{"formula": "ordered Cd₀.₂Hg₀.₈S", "sg": "I4̄m2", "xc": "PBEsol", "unit-cell parameter a [angstrom]": 4.154, "lattice parameter c [angstrom]": 29.24, "ρ_calc [g/cm³]": 7.076, "nearest-neighbor distance averaged over all atoms [angstrom]": 2.538}
{"formula": "BaZrNi₈Sn₂", "sg": "Cmmm", "case": "uniaxial strain ε = -1.5% along [100]", "xc": "PBE", "unit-cell parameter a [angstrom]": 5.033, "b [angstrom]": 9.000, "lattice parameter c [angstrom]": 8.360, "ρ_calc [g/cm³]": 8.205, "nearest-neighbor distance averaged over all atoms [angstrom]": 2.550, "shortest Zr–neighbor distance in the first coordination shell [angstrom]": 2.770}
{"formula": "LiLa₄AuO₈", "sg": "Cmmm", "case": "uniaxial strain ε = +3% along [001]", "xc": "PBEsol", "unit-cell parameter a [angstrom]": 5.683, "b [angstrom]": 12.28, "lattice parameter c [angstrom]": 5.886, "ρ_calc [g/cm³]": 7.175, "nearest-neighbor distance averaged over all atoms [angstrom]": 2.232, "shortest Au–neighbor distance in the first coordination shell [angstrom]": 2.017, "experiment": "LiLa4AuO8 (Cmmm): a = 5.762, b = 12.466, c = 5.768 Å (diffraction, on the paper's own axes)"}
{"formula": "stibiocolumbite (SbNbO₄)", "case": "(001) in-plane biaxial strain of -1%", "xc": "r²SCAN", "unit-cell parameter a [angstrom]": 5.511, "b [angstrom]": 4.884, "lattice parameter c [angstrom]": 11.97, "ρ_calc [g/cm³]": 5.744, "nearest-neighbor distance averaged over all atoms [angstrom]": 1.920, "shortest Sb–neighbor distance in the first coordination shell [angstrom]": 2.009, "experiment": "SbNbO4 (Pna21): a = 5.557, b = 4.932, c = 11.795 Å (diffraction, on the paper's own axes); unstrained SbNbO4 (stibiocolumbite, Pna21): density 5.68 g/cm³"}
{"formula": "CrMoO₆", "sg": "P2₁/m", "case": "(001) in-plane biaxial strain of -0.75%", "xc": "rev-vdW-DF2", "unit-cell parameter a [angstrom]": 4.011, "b [angstrom]": 3.548, "lattice parameter c [angstrom]": 13.80, "ρ_calc [g/cm³]": 4.124, "nearest-neighbor distance averaged over all atoms [angstrom]": 1.709, "shortest Mo–neighbor distance in the first coordination shell [angstrom]": 1.685}
{"formula": "HfTi₂VO₈", "sg": "Pm", "case": "uniaxial strain ε = +0.8% along [100]", "xc": "r²SCAN", "unit-cell parameter a [angstrom]": 4.651, "b [angstrom]": 3.040, "lattice parameter c [angstrom]": 9.200, "ρ_calc [g/cm³]": 5.785, "nearest-neighbor distance averaged over all atoms [angstrom]": 1.918, "shortest O–neighbor distance in the first coordination shell [angstrom]": 1.799}
{"formula": "Mg4Zn3O7", "sg": "R3m", "case": "-0.5% biaxial strain in the (0001) plane", "xc": "PBEsol", "unit-cell parameter a [angstrom]": 2.985, "lattice parameter c [angstrom]": 51.43, "ρ_calc [g/cm³]": 5.089, "nearest-neighbor distance averaged over all atoms [angstrom]": 2.106, "shortest O–neighbor distance in the first coordination shell [angstrom]": 2.092, "distance from oxygen to the furthest atom in its first coordination sphere [angstrom]": 2.135}
{"formula": "Sn₆SiO₈", "sg": "P6₃mc", "xc": "PBEsol", "unit-cell parameter a [angstrom]": 7.263, "lattice parameter c [angstrom]": 11.79, "ρ_calc [g/cm³]": 5.356, "nearest-neighbor distance averaged over all atoms [angstrom]": 1.942, "shortest Sn–neighbor distance in the first coordination shell [angstrom]": 2.070, "distance from tin to the furthest atom in its first coordination sphere [angstrom]": 2.097, "experiment": "a = 7.374, c = 11.96 Å (diffraction)"}
{"formula": "PtSSe", "sg": "P3m1", "case": "P3m1 order with 25% unlike pairs", "xc": "PBE+D3(BJ)", "unit-cell parameter a [angstrom]": 3.638, "lattice parameter c [angstrom]": 10.33, "ρ_calc [g/cm³]": 8.585, "nearest-neighbor distance averaged over all atoms [angstrom]": 2.454}
{"formula": "Sn₃SeTe₂", "sg": "P3̄m1", "xc": "PBEsol", "unit-cell parameter a [angstrom]": 4.371, "lattice parameter c [angstrom]": 10.67, "ρ_calc [g/cm³]": 6.495, "nearest-neighbor distance averaged over all atoms [angstrom]": 3.064}
{"formula": "KBBF (KBe2BO3F2)", "sg": "R32", "case": "-0.75% biaxial strain in the (0001) plane", "xc": "PBE", "unit-cell parameter a [angstrom]": 4.425, "lattice parameter c [angstrom]": 19.65, "ρ_calc [g/cm³]": 2.301, "nearest-neighbor distance averaged over all atoms [angstrom]": 1.609, "shortest Be–neighbor distance in the first coordination shell [angstrom]": 1.547, "distance from beryllium to the furthest atom in its first coordination sphere [angstrom]": 1.636, "experiment": "unstrained KBe2BO3F2 (R32): a = 4.427, c = 18.744 Å, density 2.41 g/cm³ (single crystal)"}
{"formula": "Ti3Co3GeSi2", "sg": "P-62m", "case": "+1.6% biaxial strain in the (0001) plane", "xc": "PBE", "unit-cell parameter a [angstrom]": 6.147, "lattice parameter c [angstrom]": 3.716, "ρ_calc [g/cm³]": 6.134, "nearest-neighbor distance averaged over all atoms [angstrom]": 2.438, "shortest Ge–neighbor distance in the first coordination shell [angstrom]": 2.412, "distance from germanium to the furthest atom in its first coordination sphere [angstrom]": 2.683}
{"formula": "ScCoO₃", "sg": "P4mm", "case": "3 GPa", "xc": "PBEsol", "unit-cell parameter a [angstrom]": 3.389, "lattice parameter c [angstrom]": 4.618, "ρ_calc [g/cm³]": 4.754, "nearest-neighbor distance averaged over all atoms [angstrom]": 1.890, "average nearest-neighbor distance at the 6-coordinate Co site [angstrom]": 1.985}
{"formula": "NiSi", "sg": "Pmmn", "case": "-2.4% uniaxial strain along [010]", "xc": "PBEsol", "unit-cell parameter a [angstrom]": 3.041, "b [angstrom]": 3.175, "lattice parameter c [angstrom]": 4.684, "ρ_calc [g/cm³]": 6.373, "nearest-neighbor distance averaged over all atoms [angstrom]": 2.340, "shortest Ni–neighbor distance in the first coordination shell [angstrom]": 2.340, "experiment": "NiSi (Pmmn): a = 3.021 Å (synchrotron powder XRD, on the paper's own axes); unstrained NiSi (Pnma): density 5.93 g/cm³"}
{"formula": "ordered Mg₀.₆Zn₀.₄O", "sg": "R3̄m", "case": "(0001) in-plane biaxial strain of -1.5%", "xc": "PBE", "unit-cell parameter a [angstrom]": 2.986, "lattice parameter c [angstrom]": 37.38, "ρ_calc [g/cm³]": 4.897, "nearest-neighbor distance averaged over all atoms [angstrom]": 2.119, "shortest O–neighbor distance in the first coordination shell [angstrom]": 2.102, "distance from oxygen to the furthest atom in its first coordination sphere [angstrom]": 2.153}
{"formula": "AuCuSn₂", "sg": "Pmma", "case": "uniaxial strain ε = -3% along [010]", "xc": "PBE", "unit-cell parameter a [angstrom]": 5.459, "b [angstrom]": 4.096, "lattice parameter c [angstrom]": 7.696, "ρ_calc [g/cm³]": 9.610, "nearest-neighbor distance averaged over all atoms [angstrom]": 2.720, "shortest Au–neighbor distance in the first coordination shell [angstrom]": 2.729}
{"formula": "zinc blende cuprous iodide", "case": "(111) in-plane biaxial strain of -2.25%", "xc": "PBEsol", "unit-cell parameter a [angstrom]": 5.893, "ρ_calc [g/cm³]": 6.188, "nearest-neighbor distance averaged over all atoms [angstrom]": 2.552, "shortest I–neighbor distance in the first coordination shell [angstrom]": 2.552, "distance from iodine to the furthest atom in its first coordination sphere [angstrom]": 2.554, "out-of-plane strain normal to (111) [%]": 1.939, "experiment": "unstrained CuI (marshite, F-43m): density 5.6 g/cm³ (given as specific gravity); unstrained CuI (zincblende, F-43m): a = 6.05 Å (298 K)"}
{"formula": "ordered WSe₁.₂₅Te₀.₇₅", "sg": "Cm", "case": "(100) in-plane biaxial strain of +0.8%", "xc": "PBE+D3(BJ)", "unit-cell parameter a [angstrom]": 26.97, "b [angstrom]": 3.386, "lattice parameter c [angstrom]": 5.859, "ρ_calc [g/cm³]": 9.622, "nearest-neighbor distance averaged over all atoms [angstrom]": 2.588, "shortest Se–neighbor distance in the first coordination shell [angstrom]": 2.532}
{"formula": "ordered Hf₀.₂₅Ti₀.₇₅O₂", "sg": "P4̄m2", "xc": "PBE", "unit-cell parameter a [angstrom]": 3.859, "lattice parameter c [angstrom]": 9.926, "ρ_calc [g/cm³]": 5.057, "nearest-neighbor distance averaged over all atoms [angstrom]": 1.980}
{"formula": "ordered AlTe₀.₅Se₀.₂₅S₀.₂₅", "sg": "P3m1", "case": "uniaxial strain ε = +2% along [11̄00]", "xc": "PBE+D3(BJ)", "unit-cell parameter a [angstrom]": 3.909, "lattice parameter c [angstrom]": 16.38, "ρ_calc [g/cm³]": 3.677, "nearest-neighbor distance averaged over all atoms [angstrom]": 2.520, "shortest Se–neighbor distance in the first coordination shell [angstrom]": 2.491, "distance from selenium to the furthest atom in its first coordination sphere [angstrom]": 2.508}
{"formula": "ordered CsCl₀.₅Br₀.₅", "sg": "P4/mmm", "case": "(001) in-plane biaxial strain of -1.5%", "xc": "PBEsol", "unit-cell parameter a [angstrom]": 5.790, "lattice parameter c [angstrom]": 4.192, "ρ_calc [g/cm³]": 4.505, "nearest-neighbor distance averaged over all atoms [angstrom]": 3.574, "shortest Cl–neighbor distance in the first coordination shell [angstrom]": 3.574, "distance from chlorine to the furthest atom in its first coordination sphere [angstrom]": 3.574}
{"formula": "ordered MoS₀.₂₅Se₀.₂₅Te₁.₅", "sg": "Pm", "case": "uniaxial strain ε = +0.75% along [010]", "xc": "rev-vdW-DF2", "unit-cell parameter a [angstrom]": 5.967, "b [angstrom]": 3.483, "lattice parameter c [angstrom]": 13.85, "ρ_calc [g/cm³]": 7.274, "nearest-neighbor distance averaged over all atoms [angstrom]": 2.606, "shortest S–neighbor distance in the first coordination shell [angstrom]": 2.414}
{"formula": "wurtzite zinc(II) sulfide", "case": "uniaxial strain ε = +3% along [11̄00]", "xc": "PBE", "unit-cell parameter a [angstrom]": 3.923, "lattice parameter c [angstrom]": 6.272, "ρ_calc [g/cm³]": 3.952, "nearest-neighbor distance averaged over all atoms [angstrom]": 2.365, "shortest Zn–neighbor distance in the first coordination shell [angstrom]": 2.365, "distance from zinc to the furthest atom in its first coordination sphere [angstrom]": 2.384, "experiment": "unstrained ZnS (wurtzite 2H, P63mc): density 4.09 g/cm³ (X-ray density); unstrained ZnS (wurtzite, P63mc): a = 3.811, c = 6.234 Å (artificial material, X-ray diffraction)"}
{"formula": "MgEuCoAl₃", "sg": "Pmma", "xc": "PBE+U", "unit-cell parameter a [angstrom]": 7.593, "b [angstrom]": 4.185, "lattice parameter c [angstrom]": 7.295}